Simulation summary

Formula; Symmetry; System; expt.; Theory; Remark; Result
CdMgNF; No. 156; 1.5 GPa; -; LDA; -; atomic volume 14.7 Å³ per atom
NiFeO3; No. 148; (10-10) biaxial strain, ε = +1%; -; GGA-PBE; -; "DOS within ~0.2 eV of EF 0.632 states/eV per atom; maximum atom-resolved spin moment 1.325 Bohr magnetons; strain energy Es 1.727 meV per atom; half-trace of the in-plane stress tensor (compression negative) 3.212 GPa"
AuLi2Sb; No. 216; at the lattice parameters of Li2AgSb; -; GGA-PBE; -; DOS within ~0.2 eV of EF 0.083 states/eV per atom
tetradymite-type Bi2Se2Te; -; uniaxial strain ∥ [11-20]: -0.8%; unstrained Bi2Se2Te (alloy, R-3m): band gap 0.25 eV (ARPES at 10-80 K); LDA; -; calculated Eg (direct) 0.433 eV
Sn2NbSSe5; -; free-standing 2D crystal, biaxial strain ε∥ = +2%; -; PET-OMat-S (machine-learned potential); -; "strain energy Es 6.373 meV per atom; average in-plane stress σ2D (+ tensile, − compressive) 1.162 N/m"
Si2GeP4; No. 11; -; -; GGA-PBEsol; -; formation energy per atom 0.14 eV atom⁻¹
PtCo2Fe3; No. 123; -; -; MACE-MPA-0 (machine-learned potential); without LO-TO splitting; top zone-centre optical mode 254 cm-1
ordered Co2Ge0.5Si0.5; No. 187; 2.5 GPa; -; AM05; -; atomic volume 10.6 Å³ per atom